{"formula": "C4H10Br2CuN10", "sg": "P-1", "xc": "BEEF-vdW", "maximum spin magnetic moment on a single atom [μ_B]": 0.485}
{"formula": "VTe", "sg": "Cmcm", "case": "+2.4% [100] uniaxial strain", "xc": "WC", "maximum spin magnetic moment on a single atom [μ_B]": 1.811}
{"formula": "Cd3Dy", "sg": "Fm-3m", "xc": "DFT (LDA)", "remark": "not the ground state", "maximum spin magnetic moment on a single atom [μ_B]": 4.621}
{"formula": "BaPrAlO4", "sg": "Cmcm", "xc": "DFT-PBEsol", "maximum spin magnetic moment on a single atom [μ_B]": 1.903, "total energy with respect to the I4mm-ordered phase [meV/atom]": 4.614}
{"formula": "CsK2RhO2", "sg": "I4/mmm", "case": "+3% (001) biaxial strain", "xc": "hybrid DFT (HSE06)", "maximum spin magnetic moment on a single atom [μ_B]": 1.467, "strain energy per atom [meV/atom]": 5.089, "⟨σ∥⟩ (tension positive) [GPa]": 1.214}
{"formula": "RaMoF6", "sg": "R-3m", "case": "-1% (11-20) biaxial strain", "xc": "DFT (r2SCAN)", "maximum spin magnetic moment on a single atom [μ_B]": 1.706, "⟨σ∥⟩ (tension positive) [GPa]": -1.126}
{"formula": "CrMn3Te8", "sg": "R-3m", "xc": "hybrid DFT (HSE06)", "maximum spin magnetic moment on a single atom [μ_B]": 3.837}
{"formula": "VO2(R)", "case": "up-up-down-down magnetic structure", "xc": "PBEsol+SOC", "maximum spin magnetic moment on a single atom [μ_B]": 0.693, "maximum magnitude of the site-projected orbital moment [μ_B]": 0.018, "E − E(FM start) [meV per V atom]": 46.05}
{"formula": "VS3", "sg": "Cmcm", "case": "using the NbS3 cell parameters", "xc": "r2SCAN+D3(BJ)", "maximum spin magnetic moment on a single atom [μ_B]": 1.176, "DOS within ~0.2 eV of EF [states/eV per atom]": 0.093, "spin polarization around the Fermi energy [%]": 99.83}
{"formula": "Ag2FeSnS4", "sg": "Fmm2", "case": "-1% biaxial strain in the (001) plane", "xc": "HSEsol", "maximum spin magnetic moment on a single atom [μ_B]": 3.409}
{"formula": "ScTi2VO6", "sg": "R3", "case": "R3 order with 100% unlike pairs", "xc": "hybrid DFT (HSE06)", "remark": "doubtful: the run may have ended in a false, metastable or unconverged electronic or spin state", "maximum spin magnetic moment on a single atom [μ_B]": 2.448}
{"formula": "Fe7Pb7F34", "sg": "C2/m", "xc": "DFT (r2SCAN)", "remark": "not the ground state", "maximum spin magnetic moment on a single atom [μ_B]": 4.116}
{"formula": "Cr2OTeCl2", "sg": "Pmmn", "case": "under 1 GPa pressure", "xc": "hybrid DFT (HSE06)", "maximum spin magnetic moment on a single atom [μ_B]": 3.241}
{"formula": "Cs4CrSe4", "sg": "I-42m", "case": "using the Cs4CrTe4 cell parameters", "xc": "DFT-PBEsol", "maximum spin magnetic moment on a single atom [μ_B]": 2.015, "magnetocrystalline anisotropy energy (MAE, easy axis positive) [meV/atom]": 0.005, "magnetocrystalline anisotropy energy density (positive for an easy axis) [MJ/m³]": 0.018, "orbital moment m_orb of the most strongly magnetic element [μ_B]": -0.032}
{"formula": "β-oxygen (O)", "case": "under 1.5 GPa pressure", "xc": "DFT (LDA)", "maximum spin magnetic moment on a single atom [μ_B]": 0.625}
{"formula": "Ca2OsBiO6", "sg": "R-3", "case": "-3% biaxial strain in the (0001) plane", "xc": "DFT (LDA)", "maximum spin magnetic moment on a single atom [μ_B]": 1.725}
{"formula": "Gd3Ni6Ge2", "sg": "Im-3m", "xc": "PBE+U", "maximum spin magnetic moment on a single atom [μ_B]": 6.920}
{"formula": "Mn2IrO4", "sg": "P2/m", "xc": "DFT (r2SCAN)", "maximum spin magnetic moment on a single atom [μ_B]": 4.356, "total energy with respect to the Cmmm-ordered phase [meV/atom]": 82.78}
{"formula": "Li14Mn2O9", "sg": "P-3", "case": "+3% (0001) biaxial strain", "xc": "HISS", "maximum spin magnetic moment on a single atom [μ_B]": 4.143, "strain energy per atom [meV/atom]": 7.424, "⟨σ∥⟩ (tension positive) [GPa]": 4.115}
{"formula": "Co2CrGaO6", "sg": "R3", "xc": "PBEsol+SOC", "maximum spin magnetic moment on a single atom [μ_B]": 2.530, "maximum magnitude of the site-projected orbital moment [μ_B]": 0.028}
{"formula": "CsVAs2O7", "sg": "C2", "case": "+4.5% biaxial strain in the (010) plane", "xc": "CAM-B3LYP", "maximum spin magnetic moment on a single atom [μ_B]": 1.865}
{"formula": "MgNi2O3", "sg": "C2/c", "xc": "hybrid DFT (HSE06)", "remark": "not the ground state", "maximum spin magnetic moment on a single atom [μ_B]": 1.727, "total energy with respect to the Immm-ordered phase [meV/atom]": 0.024}
{"formula": "Na2BaMnP2O8", "sg": "P-3m1", "xc": "HLE16", "maximum spin magnetic moment on a single atom [μ_B]": 4.700}
{"formula": "O'3-NaNiO2", "sg": "C2/m", "case": "+0.75% (001) biaxial strain", "xc": "LDA+U", "maximum spin magnetic moment on a single atom [μ_B]": 1.064, "observed": "unstrained NaNiO2 (monoclinic Jahn-Teller distorted layered structure, C2/m): ordered moment 1 μB (powder, for Ni, neutron diffraction)"}